| Formula | Space group | System | Functional | Calculated band gap [eV] | experiment |
|---|---|---|---|---|---|
| AlInGa2O6 | P-3m1 | +0.5% biaxial strain in the (0001) plane | HSE06 | 3.85 | - |
| half-Heusler PtYSb | - | - | PBE0 | 1.58 | band gap = 0.16 eV (high-temperature resistivity) |
| MoPI | P-6m2, no. 187 | - | SCAN | 0.00 | - |
| rutile-type CaCl2 | - | - | GW (G₀W₀@LDA) | 8.18 | CaCl2 (Pnnm): band gap = 10.5 eV (single crystal, XPS and quantum yield) |
| SnTiS4 | - | two-dimensional crystal | HSE06 | 0.83 | - |
| GeSSe | - | two-dimensional crystal | HSE06@PBE | 0.69 | - |
| Ga2AlAs3 | P3m1 | -2.25% biaxial strain in the (0001) plane | GW (G₀W₀@PBE) | 1.62 | - |
| Hf2TiO6 | P-3m1 | at 20 GPa | LDA (VWN) | 1.94 | - |
| CSi3 | P3m1, no. 156 | +1% axial strain in the [0001] direction | TPSS | 0.00 | - |
| rock-salt RbI | Fm-3m | - | HSE06 | 4.62 | optical gap = 5.7 eV (lowest absorption peak) |
| TiAl2BaO6 | P4/mmm, no. 123 | - | PBEsol | 0.39 | - |
| Ni2GeSi | Pmm2, no. 25 | - | RPBE | 0.00 | - |
| GaInCu2Te4 | I-4, no. 82 | - | PBE0 | 1.74 | GaInCu2Te4 (alloy, I-42d): band gap = 1.27 eV (film, optical absorption) |
| GeSi7C8 | Pm, no. 6 | - | HSE06@PBE | 3.06 | - |
| AlSe | - | sheet | PBE0@PBE | 3.36 | - |
| SiGe | R-3m, no. 166 | - | LDA | 0.32 | Si0.5Ge0.5 (alloy, amorphous): optical gap = 1.45 eV (film, hydrogenated a-Si,Ge:H, about 50 at.% Ge, glow discharge, Tauc plot) |
| hexagonal diamond Si | - | - | r2SCAN | 0.62 | band gap = 1.2 eV (4-layer polytype, optical transmission) |
| NbNaO3 | Amm2, no. 38 | - | AM05 | 1.89 | NbNaO3 (Pbcm): band gap = 3.4 eV (photoconductivity) |
| 3R-InCuO2 | - | +1% equibiaxial strain in (10-10) | PBEsol | 0.26 | - |
| Zn2RbBO3Br2 | R32, no. 155 | - | PBEsol+D3 | 3.69 | optical gap = 5.79 eV (UV absorption edge) |
| AlNiCo2 | C2/m, no. 12 | - | PBE | 0.00 | - |
| TiSiC2 | R3m, no. 160 | +3.6% [0001] uniaxial strain, lateral dimensions fixed | optB88-vdW | 1.20 | - |
| ZrHfO4 | P21/m, no. 11 | with the lattice vectors of HfTiO4 | LDA | 4.63 | - |
| rock salt InN | Fm-3m, no. 225 | - | SCAN | 0.34 | InN (wurtzite, P63mc): band gap = 0.7 eV (298 K, approximate) |